Formula & Symmetry & Method & Remark & Result & expt. \\
\hline
rock-salt PbTe & Fm-3m & rev-vdW-DF2 & - & G$_{VRH}$ 25.19 GPa; Hill-averaged Young's modulus 62.87 GPa; C$_{11}$ 116.3 GPa; C$_{12}$ 4.25 GPa; C$_{44}$ 13.77 GPa; ν$_{VRH}$ 0.248 & shear modulus = 21.1 GPa (300 K, from measured sound speeds, ultrasonic pulse-echo), Young's modulus = 56.9 GPa, C11 = 108 GPa (303.2 K, measured by Houston et al.), C12 = 7.64 GPa (altaite, 298 K), C44 = 13.2 GPa (300 K), Poisson's ratio = 0.26 \\
CaPbS2 & R-3m & PET-OMAD-S (machine-learned potential) & - & G$_{VRH}$ 33.05 GPa; Hill-averaged Young's modulus 82.97 GPa; C$_{11}$ 93.36 GPa; C$_{12}$ 29.90 GPa; C$_{13}$ 41.74 GPa; C$_{33}$ 96.71 GPa & - \\
ordered InAs$_{0.75}$Sb$_{0.25}$ & P$\bar{4}$3m & DFT-PBEsol & - & G$_{VRH}$ 23.61 GPa; Hill-averaged Young's modulus 61.42 GPa; C$_{11}$ 72.32 GPa; C$_{12}$ 40.93 GPa; C$_{44}$ 31.04 GPa; ν$_{VRH}$ 0.301 & - \\
Bi$_3$TeSe$_2$ & P3m1 & GFN1-xTB (tight binding) & - & G$_{VRH}$ 18.35 GPa; Hill-averaged Young's modulus 50.37 GPa; C$_{11}$ 98.70 GPa; C$_{12}$ 49.29 GPa; C$_{13}$ 56.71 GPa; C$_{33}$ 74.99 GPa & - \\
CdPbTe$_2$ & R$\bar{3}$m & MACE-MPA-0 (machine-learned potential) & - & G$_{VRH}$ 16.05 GPa; Hill-averaged Young's modulus 42.71 GPa; C$_{11}$ 62.22 GPa; C$_{12}$ 34.02 GPa; C$_{13}$ 30.87 GPa; C$_{33}$ 62.30 GPa & - \\
ordered NbAs$_{0.5}$P$_{0.5}$ & Imm2 & SevenNet-l3i5 (machine-learned potential) & - & G$_{VRH}$ 90.06 GPa; Hill-averaged Young's modulus 230.6 GPa & - \\
Pt$_2$Cu$_3$La & P6/mmm & PET-OMat-S (machine-learned potential) & - & G$_{VRH}$ 46.97 GPa; Hill-averaged Young's modulus 125.3 GPa; C$_{11}$ 179.4 GPa; C$_{12}$ 101.5 GPa; C$_{13}$ 86.49 GPa; C$_{33}$ 229.8 GPa & - \\
CdGeCl$_6$ & R3 & PBE+D3(BJ) & - & G$_{VRH}$ 7.29 GPa; Hill-averaged Young's modulus 18.86 GPa; C$_{11}$ 38.90 GPa; C$_{12}$ 20.15 GPa; C$_{13}$ 4.03 GPa & - \\
GaAl2InO6 & Pm & MACE-MPA-0 (machine-learned potential) & - & G$_{VRH}$ 87.55 GPa; Hill-averaged Young's modulus 226.7 GPa; maximum zone-centre phonon frequency ω$_{max}$ of the modelled cell 720.1 cm-1; alloy formation enthalpy from the Pm parent compounds GaAl$_3$O$_6$ and GaIn$_3$O$_6$ -27.29 meV atom⁻¹; ν$_{VRH}$ 0.294; polycrystalline longitudinal sound velocity 7.538 km/s & - \\
NiCoWMn & Fmmm & MACE-MPA-0 (machine-learned potential) & - & G$_{VRH}$ 102.0 GPa; Hill-averaged Young's modulus 259.0 GPa; maximum zone-centre phonon frequency ω$_{max}$ of the modelled cell 243.8 cm-1 & - \\
ordered Sn$_{0.6}$Si$_{0.2}$Ge$_{0.2}$ & Pm & PET-OMat-S (machine-learned potential) & - & G$_{VRH}$ 27.02 GPa; Hill-averaged Young's modulus 67.22 GPa; maximum zone-centre phonon frequency ω$_{max}$ of the modelled cell 347.4 cm-1; alloy formation enthalpy from the Cm parent compounds Sn$_3$Ge$_2$ and Sn$_3$Si$_2$ 2.685 meV atom⁻¹; ν$_{VRH}$ 0.244; hardness (Vickers, empirical estimate) 4.081 GPa & - \\
NbTiC & P3m1 & PET-MAD-S 1.6 (machine-learned potential) & doubtful: the cell is unstable against strain in DFT & G$_{VRH}$ 43.19 GPa; Hill-averaged Young's modulus 119.2 GPa; C$_{11}$ 317.0 GPa; C$_{12}$ 84.00 GPa; C$_{13}$ 93.89 GPa; C$_{33}$ 313.8 GPa & - \\
AlScGaInO$_6$ & R3 & MACE-MPA-0 (machine-learned potential) & - & G$_{VRH}$ 80.62 GPa; Hill-averaged Young's modulus 210.8 GPa; C$_{11}$ 312.0 GPa; C$_{12}$ 144.8 GPa; C$_{13}$ 109.3 GPa; C$_{33}$ 297.7 GPa & - \\
BiSbI$_6$ & R3 & MACE-MPA-0+D3(BJ) (machine-learned potential) & - & G$_{VRH}$ 6.56 GPa; Hill-averaged Young's modulus 15.94 GPa; C$_{11}$ 20.22 GPa; C$_{12}$ 4.35 GPa; C$_{13}$ 4.74 GPa; C$_{33}$ 16.03 GPa & - \\
ordered YPtSn$_{0.75}$Ge$_{0.25}$ & P$\bar{4}$3m & MACE-MPA-0 (machine-learned potential) & - & G$_{VRH}$ 18.90 GPa; Hill-averaged Young's modulus 51.47 GPa; maximum zone-centre phonon frequency ω$_{max}$ of the modelled cell 159.6 cm-1; ν$_{VRH}$ 0.362; polycrystalline longitudinal sound velocity 3.139 km/s; isotropic aggregate V$_S$ 1.462 km/s & - \\
HfInCuO$_4$ & Imma & MACE-MPA-0 (machine-learned potential) & doubtful: the cells may differ in a second way, such as a distortion that only some of them made, so their differences needn't come from the stated change & G$_{VRH}$ 57.65 GPa; Hill-averaged Young's modulus 150.2 GPa; maximum zone-centre phonon frequency ω$_{max}$ of the modelled cell 598.5 cm-1 & - \\